{"compound": "La₂TeSeO₆F₂", "space_group": "P1", "method": "GGA-PBEsol", "⟨ε∞⟩": 3.176, "direction-averaged n(0)": 1.782}
{"compound": "Pb₂TiSe₂S₂", "space_group": "Fmm2", "system": "using the Cd₂TiSe₂S₂ cell parameters", "method": "r²SCAN", "remark": "without LO-TO splitting", "highest optical phonon frequency at Γ [cm⁻¹]": 404}
{"compound": "BeMg₃TeS₃", "space_group": "R3m", "method": "GAM", "Debye temperature from elastic constants [K]": 354.4}
{"compound": "CuTlSe₂", "space_group": "P4̄m2", "method": "rMS-RPBEl", "cell volume per atom [Å³/atom]": 26.2, "observed": "CuTlSe2 (I-42d): volume 24.81 Å³/atom (diffraction)"}
{"compound": "KCP", "space_group": "Cc", "method": "HISS+SOC", "remark": "doubtful", "directional harmonic mean hole mass ⟨1/mh*⟩⁻¹ [m_0]": 6.110}
{"compound": "BaAgSn", "space_group": "P6̄m2", "method": "MS2", "remark": "doubtful: it includes the strain energy of another functional's geometry", "formation energy per atom [eV/atom]": -0.51}
{"compound": "NaLiAu2Pb2Te4", "space_group": "P2", "system": "-3% uniaxial strain along [100], other dimensions held", "method": "DD-r²SCANH", "calculated energy band gap [eV]": 1.39}
{"compound": "SrB2HfO6", "space_group": "R-3c", "method": "GGA-PBEsol", "Debye temperature from elastic constants [K]": 407.4}
{"compound": "In2GaAsSb2", "space_group": "P-4m2", "system": "at 4 GPa", "method": "GGA-PBEsol", "remark": "without LO-TO splitting", "highest optical phonon frequency at Γ [cm⁻¹]": 232}
{"compound": "KGaSbH", "space_group": "R3m", "method": "GGA-PBEsol", "remark": "doubtful", "⟨ε∞⟩": 8.982, "direction-averaged n(0)": 2.997}
{"compound": "CuInGa₄Te₈", "space_group": "P4̄2m", "method": "PET-OMAD-S (machine-learned potential)", "formation energy per atom [eV/atom]": -0.26}
{"compound": "TaPd₄", "space_group": "I4/m", "method": "HSE", "DOS within ~0.2 eV of EF [states/eV per atom]": 0.559}
{"compound": "Ba2MgSeO6", "space_group": "Fm-3m", "method": "GW (G0W0@r²SCAN)", "calculated smallest valence-to-conduction band gap at the same k-point [eV]": 3.371}
{"compound": "Rb2SF4Br2", "space_group": "I4/mmm", "method": "r²SCAN", "lowest zone-center optical phonon frequency (negative if imaginary) [cm⁻¹]": 14.60, "⟨ε∞⟩": 3.669, "direction-averaged n(0)": 1.916}
{"compound": "SrBi₂S₆", "space_group": "P3̄1m", "method": "HSE", "calculated smallest valence-to-conduction band gap at the same k-point [eV]": 0.751}
{"compound": "Y4AgAl3", "space_group": "Pmmm", "system": "on the lattice of Sc4AgAl3", "method": "HSE", "DOS within ~0.2 eV of EF [states/eV per atom]": 0.398}